DFT results

* Fe2Co3Pd5 in P4/mmm: r2SCAN E_form -0.1 eV atom⁻¹
* Al3Ni2Co3 in P4/mmm: r2SCAN E_form -0.4 eV atom⁻¹
* Zn5O2(PO4)2 in I-42d: r2SCAN+rVV10 E_form -2.0 eV atom⁻¹
* Ti6Au3N4 in P3m1: r2SCAN E_form -1.3 eV atom⁻¹
* LuGdRb2O4 in P2/m: r2SCAN+rVV10 E_form -3.0 eV atom⁻¹
* Y6ZrTe7 in R-3: r2SCAN+rVV10 E_form -1.4 eV atom⁻¹
* Hg3B2F8S2 in I-4: HSE06+D3 E_form -1.9 eV atom⁻¹
* AlPSeS3 in P-4: HSE06+D3 E_form -0.6 eV atom⁻¹
* Hf6Rb2N9 in R-3: r2SCAN E_form -1.5 eV atom⁻¹
* CaMnO3 (calcium manganate) in R-3c: r2SCAN+U E_form -2.5 eV atom⁻¹ [experimental value: CaMnO3 (Pnma): formation enthalpy -1238 kJ/mol (powder)]
* Sc4ZrC3SbHF in P6_3mc: r2SCAN E_form -1.3 eV atom⁻¹
* Ti7Zr3Sc6N16 in R-3m, spin-paired calculation: r2SCAN E_form -2.0 eV atom⁻¹